Crystal	Symmetry	Method	Volume [Å³ per atom]	measured
AgAl23Sn12Te12	P1, no. 1	HSEsol	30	-
CaZnSi	P6_3/mmc, no. 194	r2SCAN meta-GGA	21	-
Nb5Cu4Si4	I4/m, no. 87	r2SCAN meta-GGA	14	volume = 14.38 Å³/atom (diffraction)
Mn3As4	C2/m, no. 12	r2SCAN meta-GGA	18	-
Tl3Hg2Nb3O14	R-3m, no. 166	r2SCAN meta-GGA	13	-
Sr3Sc2Te2O12	R-3, no. 148	r2SCAN meta-GGA	13	-
Hf9PdZn3Pb	P4mm, no. 99	r²SCAN+rVV10	20	-
Ba2Sc8Pd6CuSb8S2	P-4m2	r2SCAN meta-GGA	23	-